First-principles data

AlNY3 [Pm-3m] by r2SCAN meta-GGA => net magnetic moment 0.0 μB/atom
B2GeMnO6 [R-3] by r2SCAN+U => bulk modulus 168 GPa
Ag2CaGa [Pnma] by r2SCAN meta-GGA => formation energy -0.3 eV/atom
MgB4 [Pnma] by r2SCAN+rVV10, with faces that a learned potential relaxed and DFT didn't => formation energy of a 5 nm particle, from slabs that a learned potential relaxed and DFT didn't -0.018 eV per atom
Li5Fe3Ti2O10 [P1] by r2SCAN+U => largest atomic moment 3.94 μB, magnetisation 0.00 T, lead of parallel spins over the best other order -21 meV per magnetic atom
Ga3IrTi2 [P63/mmc], (10-14)-oriented surface by r2SCAN meta-GGA => surface energy 1.7 J/m2
HfNi15Sn4 [P4/mmm] by r2SCAN meta-GGA => shear modulus 88 GPa, Young's modulus 228 GPa
Zn3FeSn4P16O48 [P2] by r2SCAN meta-GGA => density 3.45 g/cm³, energy above competing phases 70 meV/atom, cohesive energy 5.06 eV/atom
In4Ni2Sc3 [P-6] by BEEF-vdW => volume 20 Å³/atom
HgRb2S4Sn [I-4], ISPIN = 1 by HSE06 hybrid DFT => calculated band gap 2.3 eV
L12 Cu3Au [Pm-3m], (111) surface by RPBE (remark: on (111), next to Cu) => barrier to splitting gaseous H2S in RPBE 0.54 eV, transition-state energy for splitting H2S in RPBE 0.54 eV
InPd2Tb2 [P4/mbm], (201)-oriented surface by the study of adsorption in HSE06 (starting from r2SCAN's structures) => adsorption energy of H by HSE06 -0.49 eV, adsorption energy of S by HSE06 -2.336 eV, adsorption energy of H less that of S by HSE06 1.84 eV
Bi2La4O9 [P1], Mg_{Bi} center by the study of a defect in DD-RSH-CAM (with r2SCAN's lattice and size correction) => defect's donor level by DD-RSH-CAM, below the conduction-band bottom 3.05 eV, defect's acceptor level by DD-RSH-CAM, above the valence-band top 1.63 eV, defect's deepest level by DD-RSH-CAM, from the nearer band edge 1.63 eV
CsO6ScSe2 [P63mc] by r2SCAN+rVV10 => volume 17 Å³/atom; vs lab value: CsO6ScSe2 (Pnma): volume 17.12 Å³/atom (298 K, diffraction)
Al2BaO7Sb2 [R32] by r2SCAN+rVV10 => formation energy -2.6 eV/atom
BiLuO2 [R-3m], (0001)-oriented surface by r2SCAN meta-GGA => work function 3.5 eV